Calculated properties

| crystal | space group | system | method | bulk modulus [GPa] | experiment |
|---|---|---|---|---|---|
| strontium oxide (SrO) | Fm-3m, no. 225 | on the lattice of BaO | PBE | 25 | unstrained SrO (rocksalt, Fm-3m): bulk modulus 88 GPa (adiabatic) |
| potassium lanthanum zirconium oxide KLaZr2O6 | P4/mmm, no. 123 | - | PBE | 155 | - |
| Al2PBi | P3m1, no. 156 | - | PBEsol | 56 | - |
| alpha-PbO2-type SnO2 | Pbcn | - | PET-OMat-S (machine-learned potential) | 167 | bulk modulus 208 GPa (powder, X-ray diffraction in a diamond anvil cell) |